- B-Ta2O5 (C2/c): mBJ calculated widest gap near the Fermi level 4.408 eV, calculated gap between filled and empty levels 4.408 eV [measured: Ta2O5 (Amm2): band gap 4.0 eV (powder, diffuse reflectance)]
- 2H-moly disulfide (P63/mmc), S_i^{0} center, 24-atom cell: DFT-HSE06 calculated widest gap near the Fermi level 0.976 eV, calculated gap between filled and empty levels 0.976 eV
- Pt4GeSi3 (Pm): WC (remark: doubtful: it includes the strain energy of another functional's geometry) formation energy -0.6 eV per atom
- GeSb2Se2Te2 (R3m): DFT (LDA) mean electron effective mass 0.13 electron masses
- Co2HfSi2 (I4/mmm), (100) surface, 3.7 Å film: DFT-PBE density of states within about 0.2 eV of the Fermi level 0.833 states/eV per atom
- Hg2MgZn5S4Te4 (P1): DFT-PBEsol volume 25 Å³ per atom
- gold (R-3m): DFT-PBE density of states within about 0.4 eV of the Fermi level 0.293 states/eV per atom, Drude plasma energy (mean over directions) 9.015 eV, Drude plasma energy (in the basal plane) 9.015 eV, Drude plasma energy (along c) 9.015 eV, resistivity times mean free path, ρλ (mean over directions) 8.419 10⁻¹⁶ Ω m², resistivity times mean free path, ρλ (in the basal plane) 8.411 10⁻¹⁶ Ω m² [measured: Au (Fm-3m): plasma energy 8.83 eV (optical constants), plasma energy 8.6 eV (Drude fit to optical data)]
- Si2GeSn (R3m), (11-20) face, 4.1 Å film, hydrogen-capped: DFT-PBEsol calculated smallest direct gap 1.944 eV
- ReRuB4 (P-6m2), neutral B vacancy (site 2 of 2), 24-atom cell: DFT-r2SCAN mean outward shift of the defect site's first shell of neighbours -0.026 Å, largest shift of a host atom 0.040 Å
- magnesium silicon nitride (P3m1), S_N center (3-fold site), 1 in 18: r2SCAN0+D4 (remark: doubtful) net spin moment of the cell 0.250 μB, largest spin moment on one atom 0.005 μB
- cubic strontium titanium trioxide: DFT-PBE lattice constant a 3.937 Å [measured: a = 3.91 Å (single crystal, substrate, X-ray diffraction)]
- LiCa4B3N6 (Im-3m): DFT-r2SCAN lattice constant a 7.085 Å, density 2.649 g/cm³, mean distance to the nearest neighbour 1.741 Å, mean distance from Ca to its 6 nearest neighbours 2.543 Å [measured: a = 7.115 Å (X-ray diffraction), density 2.626 g/cm³ (cubic, X-ray density)]
- FeCoB2 (Amm2), (010) face, 7.2 Å film: r2SCAN+rVV10 (remark: doubtful: it includes the strain energy of another functional's geometry) surface energy 3.4 J/m²
- SnMgO2 (P21/m), (010) surface, 5.3 Å film: MACE-MPA-0 (machine-learned potential) surface energy 0.7 J/m²
- GeSb2Se4 (R3m): DFT (LDA) (remark: doubtful) calculated smallest direct gap 0.405 eV
- CeLaAl2Si2 (Imm2): PET-OMat-S (machine-learned potential) shear modulus (Hill average) 51.70 GPa, Young's modulus (Hill average) 126.6 GPa, Poisson's ratio (Hill average) 0.224, longitudinal speed of sound in a polycrystal 5.475 km/s, transverse speed of sound in a polycrystal 3.265 km/s, elastic Debye temperature 382.8 K